Simulation summary

With GGA-PBE, we obtain for lithium beryllium phosphate (I-4, #82) a cell volume per atom of 10.1 Å³ per atom.

Experimentally, Na2Nb4O11 (C2/c) has a volume of 12.01 Å³/atom (diffraction). With r²SCAN, we obtain for Na$_2$Nb$_4$O$_{11}$ (Cm, #8) a cell volume per atom of 11.7 Å³ per atom.

With r2SCAN+rVV10, we obtain for ordered Rb$_{0.5}$Na$_{0.5}$LuO$_2$ (R-3m, #166) a cell volume per atom of 14.5 Å³ per atom.

Calculations on Li3Ga2H8(BH4) (C2) with r²SCAN yield a cell volume per atom of 10.9 Å³ per atom.

Experiment gives EuB2O4 (Pbcn) a volume of 12.34 Å³/atom (diffraction). With r²SCAN, we obtain for alpha-europium(II) metaborate a cell volume per atom of 12.2 Å³ per atom.

Calculations on RbAlTi$_2$O$_6$ (C2/m, #12) with r2SCAN+rVV10 yield a cell volume per atom of 13.2 Å³ per atom.

As measured, CaWO4 (I41/a) has a volume of 13.03 Å³/atom (diffraction). With GGA-PBE, we obtain for calcium wolframate (I4$_1$/a, #88) a cell volume per atom of 13.5 Å³ per atom.

Calculations on RbV2OSe2 (P4/mmm) with r2SCAN+rVV10 yield a cell volume per atom of 20.0 Å³ per atom.